When Ni0.75Pd0.25 (alloy, Fm-3m) is measured, the saturation moment per atom is 0.59 μB.
Q: What does SOGGA give for PdNi3 (R-3m)?
A: The net moment is 0.55 μB per atom.

Task: estimate the PBEsol+DMFT result for Cd substituting for Nb in Heusler NbCo2Al (Fm-3m) (1 in 8).
Answer: largest lasting moment of a d shell in the paramagnet 0.582 μB and largest instantaneous moment of a d shell 1.706 μB